| compound | space group | case | observed | method | remark | result |
|---|---|---|---|---|---|---|
| BaV2O5(SeO3) | Pnma | - | a = 13.929, b = 5.379, c = 8.985 Å (296 K, diffraction, on the paper's own axes) | r2SCAN+D3 | - | a-axis lattice constant 13.901 Å; cell length b 5.357 Å; cell length c 8.941 Å |
| Ca12Al14O33 | I-4 | - | - | DFT (LDA) | the highest of several in any direction | zone-center LO phonon frequency 938 cm-1 |
| spinel ZnFe2O4 | Fd-3m | - | formation enthalpy = -1179.1 kJ/mol (cubic, 298 K) | r2SCAN0 | - | formation enthalpy -1.98 eV per atom |
| wurtzite ZnS | - | geometry optimized with r2SCAN | band gap = 3.87 eV | G₀W₀@HSE06 | - | calculated energy band gap 4.03 eV |
| Ag2WO4 | Pnn2 | - | Ag2WO4 (phase not stated): formation enthalpy = -221.2 kcal/mol, or -1.37 eV/atom (298 K) | PET-OMATPES (a learned potential that was trained on r2SCAN), at its own relaxed structure and not DFT's | in space group Pnnm | formation enthalpy -1.37 eV per atom |
| chalcopyrite MgSiP2 | I-42d | - | - | SCAN | - | formation enthalpy -0.53 eV per atom |
| PrNi5 | P6/mmm | - | a = 4.95, c = 3.97 Å (Zn5Ca type) | B3LYP | - | a-axis lattice constant 5.010 Å; cell length c 4.089 Å |
| rock-salt TbN | - | - | formation enthalpy = -350 kJ/mol, or -1.8 eV/atom (powder, 298 K, oxide melt solution calorimetry) | BEEF-vdW | - | formation enthalpy -1.62 eV per atom |
| ZrS3 | P2_1/m | - | formation enthalpy = -619.8 kJ/mol (powder, assessed value from Chemical Thermodynamics of Zirconium) | SCAN | - | formation enthalpy -1.43 eV per atom |
| 2H-GaS | - | - | Debye temperature = 215 K (hexagonal) | r2SCAN0 | - | T_D 252 K |
| α-MnS | - | - | - | OFR2 | - | calculated min. direct gap 1.44 eV |
| B2 RuAl | Pm-3m | - | volume = 13.39 Å³/atom (diffraction) | DFT (PBEsol) | - | cell volume per atom 13.2 Å^3/atom |